crystal; space group; system; measured; method; cell volume per atom [A^3/atom]
Mg2TeSe; P-4m2; -; -; r2SCAN+rVV10; 29.5
lanthanum tin selenide (La5Sn3Se); P6_3/mcm; -; -; r2SCAN+rVV10; 31.7
nickel silicide (Ni3Si2); Cmcm; -; -; r2SCAN; 11.1
potassium magnesium bismuth telluride (KMg2BiTe); Pnma; -; -; HSE06+D3; 29.3
scandium nickel silicide (Sc4Ni5Si); P4/m; -; -; r2SCAN; 14.6
Pt2ThO6; P-31m; -; -; r2SCAN; 13.2
Sr3SnH2; Cmcm; -; -; r2SCAN+rVV10; 26.7
ScHf8TiN12; C2/m; -; -; LDA; 11.7
Ni7Pt5; P2; -; -; r2SCAN; 12.9
magnesium beryllium oxide (Mg15BeO16); F-43m; -; -; LDA; 9.0
Zr3Ni3InSb2; Imm2; -; -; r2SCAN; 19.0
Ba5In2Hf2O11F2; I4/mmm; -; -; r2SCAN; 15.7
IrN3F2; Fdd2; -; -; r2SCAN+rVV10; 16.3
KTlIn2Ta3WO12; P-1; -; -; r2SCAN; 14.8
Ca3Cd2As2Se2; R-3m; -; -; r2SCAN; 25.2
Zr19N20; R3m; -; -; r2SCAN; 12.3
tetragonal WO3; P4/ncc; -; volume 13.74 Å³/atom (diffraction); r2SCAN; 13.5
zinc gallium hafnium nitride (ZnGa2HfN4); Pmn2_1; -; -; HSE06; 12.4
calcium samarium gadolinium nitride (CaSm2Gd5N8); I4/mmm; -; -; r2SCAN; 15.5
Ag2ZnBe3Al2Te8; P1; -; -; r2SCAN+rVV10; 26.9
Ba11SrLu23AgO48; Pm; -; -; r2SCAN; 14.9
CsMgAs; P4/nmm; -; -; r2SCAN+rVV10; 30.2
Sc2RuTe2; I-42d; -; -; r2SCAN; 23.4
nickel tungsten oxide (NiW2O7); P2/c; -; -; r2SCAN+U+rVV10; 11.2
magnesium chromium oxide (MgCrO4); R-3c; -; MgCrO4 (Cmcm): volume 11.78 Å³/atom (diffraction); r2SCAN0; 13.4
CdAl2As2Te; Cmc2_1; -; -; r2SCAN; 26.4
Na8Th3ZrTe12; C2; -; -; r2SCAN; 32.8
nickel hafnium oxide (NiHf7O16); P1; spin-unpolarized; -; r2SCAN; 11.3
cadmium zinc beryllium sulfide (Cd2ZnBeS4); I-4; -; -; r2SCAN+rVV10; 20.4
HeLa8N8; F-43m; -; -; r2SCAN; 17.9
Ta3AsO10; P1; -; -; r2SCAN; 11.2
GeNF; P-3m1; -; -; vdW-DF-cx; 13.7